Simulation summary

DFT (PBE) run on hexagonal VWSe4 (space group P-6m2) (remark: doubtful: it includes the strain energy of another functional's geometry) finished: E_f = -0.60 eV/atom
DFT (PBE) run on orthorhombic Sr2InNbO6 (space group Amm2) finished: atomic volume = 14.4 Å3/atom [measured: Sr2InNbO6 (P21/c): volume = 13.36 Å³/atom (diffraction)]